With DFT (LDA), we obtain for monosilane (SiH4) [#217] a bulk modulus B0 of 8 GPa. As measured, SiH4 (phase not stated) has a bulk modulus of 7.8 GPa.
With AM05, we obtain for Rb2SiH5F [#107] a bulk modulus B0 of 17 GPa.
With PET-MAD-S 1.6 (machine-learned potential), we obtain for Mg5Se4Te [#160] a bulk modulus B0 of 45 GPa.
Calculations on tantalum phosphide (TaP) [#225] with DFT (r2SCAN) yield a bulk modulus B0 of 194 GPa. As measured, TaP (I41md) has a bulk modulus of 225 GPa (synchrotron XRD in a diamond anvil cell).
Calculations on Zn2Mg2SeTe3 [#156] with SevenNet-0+D3(BJ) (machine-learned potential) yield a bulk modulus B0 of 45 GPa.
With PET-MAD-S 1.6 (machine-learned potential), we obtain for MgBaF2 [#166] a bulk modulus B0 of 49 GPa.
Calculations on Si24H56BiI9N4 [#2] with DFT (PBEsol) yield a bulk modulus B0 of 3 GPa.
Calculations on CdAgKS2 [#13] with PET-OMAD-S (machine-learned potential) yield a bulk modulus B0 of 20 GPa.
With PET-OMat-S (machine-learned potential), we obtain for Ni5Ta3 [#65] a bulk modulus B0 of 204 GPa.
Calculations on KCoO2 [R-3m] with PET-MAD-S 1.6+D3(BJ) (machine-learned potential) yield a bulk modulus B0 of 146 GPa.
Calculations on ZrMo7 [P4/mmm] with PET-MAD-S 1.6 (machine-learned potential) yield a bulk modulus B0 of 172 GPa.
Calculations on NbV8 [#139] with MACE-MPA-0 (machine-learned potential) yield a bulk modulus B0 of 168 GPa.
With SevenNet-0 (machine-learned potential), we obtain for K2VFCl4 [P4/mmm] a bulk modulus B0 of 17 GPa.
Calculations on CdPd3Mg4 [#166] with PET-MAD-S 1.6 (machine-learned potential) yield a bulk modulus B0 of 83 GPa.
With r²SCAN+rVV10, we obtain for molybdenum diselenide (MoSe2) [#12] a bulk modulus B0 of 46 GPa. Experiment gives MoSe2 (2H, P63/mmc) a bulk modulus of 45.7 GPa (high-pressure X-ray diffraction).
With DFT (r2SCAN), we obtain for Ga2NbHf2 [#127] (on the lattice of Ta2NbGa2) a bulk modulus B0 of 212 GPa.
Calculations on alpha-quartz germanium oxide with WC yield a bulk modulus B0 of 42 GPa. As measured, it has a bulk modulus of 35 GPa (quartz).
With DFT (PBEsol), we obtain for Cs2CaCu2S4 [C2/m] a bulk modulus B0 of 31 GPa.
With MACE-MPA-0 (machine-learned potential), we obtain for SnInNaTe4 [#82] a bulk modulus B0 of 16 GPa.
With PET-OMat-S (machine-learned potential), we obtain for MnFe2Ni8 [C2/m] a bulk modulus B0 of 174 GPa.
With DFT (PBEsol), we obtain for NiPt2W3 [#123] a bulk modulus B0 of 313 GPa.
With PET-OMAD-S (machine-learned potential), we obtain for AlRu2Lu3 [#123] a bulk modulus B0 of 102 GPa.
With PET-OMAD-S (machine-learned potential), we obtain for Pt6GeSi2 [#63] a bulk modulus B0 of 209 GPa.
Calculations on WGaInO6 [#163] with DFT (r2SCAN) yield a bulk modulus B0 of 181 GPa.
Calculations on B2PSb [#122] (on the lattice of B2PAs) with hybrid DFT (HSE06) yield a bulk modulus B0 of 232 GPa.
With DFT (PBEsol), we obtain for GaSc2YN4 [#47] a bulk modulus B0 of 198 GPa.
With DFT (PBEsol), we obtain for Ag6CaSi2 [#123] a bulk modulus B0 of 100 GPa.
With DFT (r2SCAN), we obtain for AlCuAgTi [#216] (on the lattice of ScAgCuAl) a bulk modulus B0 of 93 GPa.
With PET-MAD-S 1.6 (machine-learned potential), we obtain for Au3Mg4Ge [#166] a bulk modulus B0 of 73 GPa.
Calculations on Sr2SBr2 [#166] with BEEF-vdW yield a bulk modulus B0 of 17 GPa.
With DFT (PBEsol), we obtain for CdZn2Y2 [#127] (on the lattice of Y2Zn2In) a bulk modulus B0 of 67 GPa.
With PET-OMat-S (machine-learned potential), we obtain for ScAgTiSe4 [Imma] a bulk modulus B0 of 59 GPa.